| compound | space group | system | method | computed bandgap energy [eV] | expt. |
|---|---|---|---|---|---|
| Zn3S2Se | #156 | - | PBE0@PBE | 3.42 | - |
| CdGa2O4 | P-42m | +2.4% biaxial strain in the (001) plane | r²SCAN0 | 4.09 | unstrained CdGa2O4 (Fd-3m): band gap 3.5 eV (powder, diffuse reflectance) |